Within r²SCAN+rVV10, BiUTe (P4/nmm) is found to have an electrons per atom (filled shells, Bi 6s) of 1.7, a band centre from the Fermi level (filled shells, Bi 6s) of -10.96 eV, an electrons per atom (filled shells, Bi 6p) of 3.2, a band centre from the Fermi level (filled shells, Bi 6p) of -2.76 eV, an electrons per atom (filled shells, U 6d) of 2.3 and an electrons per atom (filled shells, U 5f) of 3.1.
Within r²SCAN+rVV10, In2Se (I4_1/amd, tetragonal) is found to have a nearest neighbours (In–Se) of 2.89 Å.
Within r2SCAN, PrHf3F15 (R3m, rhombohedral) is found to have a hole mass (in the ab plane) of 21 m_e and a hole mass (along c) of 35 m_e.
YScMn2Ge2C (Cm, monoclinic) was studied in r2SCAN, where its log moment slope with log volume equals 1.28 and its hydrostatic bulk modulus equals 97.9 GPa.
BeAl2B28 (P1, triclinic) was studied in r²SCAN shifted to the HSE06 gap, where its refractive index at long wavelengths equals 2.93, its electronic permittivity equals 8.58, its refractive index at 589 nm equals 3.19, its birefringence at long wavelengths equals 0.074, its birefringence at 589 nm equals 0.101 and its onset of direct absorption at 1 per μm equals 2.01 eV.
Li4BiNiO6 (C2, monoclinic) was studied in HSE06, where its computed band gap equals 2.2 eV.
hexagonal Na3Sb was studied in r²SCAN+rVV10, where its electrons per atom (filled shells, Sb 5s) equals 1.7, its band centre from the valence band top (filled shells, Sb 5s) equals -7.87 eV, its electrons per atom (filled shells, Sb 5p) equals 4.8 and its band centre from the valence band top (filled shells, Sb 5p) equals -0.93 eV.
Within r2SCAN, Y2MgSn9 (P4/mmm, tetragonal) is found to have a mean interband ε2 from 800 to 2500 nm of 97.
TaTe2 (P63/mmc) was studied in r²SCAN+rVV10, where its volume equals 27 Å³/atom. In experiments on TaTe2 (C2/m), the volume is 26.32 Å³/atom (diffraction).
Zr6RuSn2 (P-62m, hexagonal) was studied in r2SCAN (remark: metallic, and in good metals electrons carry most of the heat), where its bulk over shear modulus equals 2.30, its longitudinal sound speed equals 4.93 km/s, its transverse sound speed equals 2.58 km/s, its mean sound speed equals 2.89 km/s, its Debye temperature equals 308 K and its minimum lattice thermal conductivity equals 0.72 W/(m K).
Within r2SCAN, Ba3Ir2NbO9 (P6_3/mmc, hexagonal) is found to have an electrons per atom (filled shells, Ba 5p) of 5.9, a band centre from the valence band top (filled shells, Ba 5p) of -12.47 eV, an electrons per atom (filled shells, Ir 5d) of 6.8, a band centre from the valence band top (filled shells, Ir 5d) of -3.57 eV, an electrons per atom (filled shells, Nb 4d) of 2.6 and a band centre from the valence band top (filled shells, Nb 4d) of -5.41 eV.
Mg7Cu (P-6m2, hexagonal) was studied in r2SCAN, where its interband ε2 (0.5 eV) equals 43, its interband ε2 (0.75 eV) equals 35, its interband ε2 (1 eV) equals 124, its interband ε2 (1.25 eV) equals 63, its interband ε2 (1.5 eV) equals 39 and its interband ε2 (2 eV) equals 12.
Within r²SCAN+rVV10, K2NaCaBr5 (Cmc2_1, orthorhombic) is found to have a mean Bader charge (K) of 0.85 e, a mean Bader charge (Na) of 0.86 e, a mean Bader charge (Ca) of 1.57 e and a mean Bader charge (Br) of -0.83 e.
C13H9ClN2O4 (P-1, triclinic) was studied in r²SCAN+rVV10, where its electron mass (at 4° from c) equals 4.0 m_e and its electron mass (at 7° from [1−10]) equals 32 m_e.
Within r2SCAN, TiPd14Cu (P4/mmm, tetragonal) is found to have a unscreened plasma energy of free electrons of 4.59 eV, a least unscreened plasma energy over polarisations of 4.01 eV, a lowest plasmon of 8.03 eV, a plasmonic quality −ε1/ε2 at 633 nm of 0.63, a sunlight absorbed by an opaque piece of 28 % and a daylight through a 10 nm film of 20 %.
Within r2SCAN, RhPdBi2 (P-3m1) is found to have a bulk modulus of 110 GPa.
Within r2SCAN, LiRhSe2 (P-3m1) is found to have an electron effective mass of 0.51 m_e.
Sr2Pd3PtGe4 (P-4m2) was studied in r2SCAN, where its elastic constant (C11) equals 146 GPa, its elastic constant (C12) equals 52.5 GPa, its elastic constant (C13) equals 82.8 GPa, its elastic constant (C33) equals 134 GPa, its elastic constant (C44) equals 43.2 GPa and its elastic constant (C66) equals 17.4 GPa.
TiMnIrGa (I-4m2, tetragonal) was studied in r2SCAN, where its formation energy equals -0.6 eV/atom.
Ti4WIr (P-3m1, trigonal) was studied in r2SCAN, where its unscreened plasma energy of free electrons equals 3.52 eV, its least unscreened plasma energy over polarisations equals 3.39 eV, its lowest plasmon equals 13.66 eV, its plasmonic quality −ε1/ε2 at 633 nm equals 0.00, its sunlight absorbed by an opaque piece equals 40 % and its daylight through a 10 nm film equals 17 %.
ZnIn2CrCl6 (Cm, monoclinic) was studied in r²SCAN+U+rVV10, where its mean Bader basin volume (Zn) equals 12.5 Å³, its mean Bader basin volume (In) equals 31.8 Å³, its mean Bader basin volume (Cr) equals 11.6 Å³ and its mean Bader basin volume (Cl) equals 29.1 Å³.
KLa2GaO5 (I4/mcm, tetragonal) was studied in r²SCAN shifted to the HSE06 gap, where its refractive index at 589 nm (across c) equals 1.97 and its refractive index at 589 nm (along c) equals 1.92.
Ba2PuOsO6 (Fm-3m, cubic) was studied in r2SCAN, where its computed band gap with spin-orbit coupling equals 0.00 eV.
Hf3TiIn2C2 (P3m1) was studied in r2SCAN, where its computed band gap with spin-orbit coupling equals 0.00 eV.